First-principles data

crystal; space group; case; functional; remark; result; measured
Cu6SeS5; P3m1; strained +3% in shear between [0001] and [1-100]; GGA-PBEsol; -; "near-Fermi-level density of states (DOS, window half-width ≈ 0.4 eV) 0.308 states/eV per atom; E_strained − E_unstrained 0.535 meV atom⁻¹; shear stress τ 0.397 GPa"; -
marcasite CrSb2; -; -; TPSS; not the ground state; total magnetic moment per atom 0.67 μ_B/atom; CrSb2 (I4/mcm): saturation moment per atom = 0.4 μB (saturation moment)
TiZrHf2Si4; Pm; -0.75% biaxial strain parallel to (100); GGA-PBEsol; -; "longest Hf–neighbour distance in the first coordination sphere 2.901 angstrom; strain perpendicular to the (100) plane 0.399 %"; -
InGaSSe; R3m; -3% uniaxial strain along [11-20]; LDA; -; computed band gap 0.90 eV; -
Al2GaN3; P3m1; +1.5% biaxial strain parallel to (10-10), zero out-of-plane strain; GGA-PBEsol; -; computed minimum vertical band gap 2.668 eV; Al2GaN3 (alloy, P63mc): band gap = 4.87 eV (film, optical transmittance and reflectance)
MoSiC2; P3m1; +3% uniaxial strain along [0001]; PET-OMat-S (machine-learned potential); without LO-TO splitting; highest-frequency Γ mode without LO–TO splitting 845 cm^-1; -
NaLiFe2F6; Amm2; -; GGA-PBEsol; -; volume per atom 10.7 Å3/atom; -
InTiO3; R3c; -; LDA; -; "ρ 6.376 g/cm3; mean nearest-neighbour (NN) spacing 1.989 angstrom; lattice parameter a 5.406 angstrom; lattice parameter c 13.01 angstrom; average distance from the In site to its 6 nearest neighbors 2.317 angstrom"; -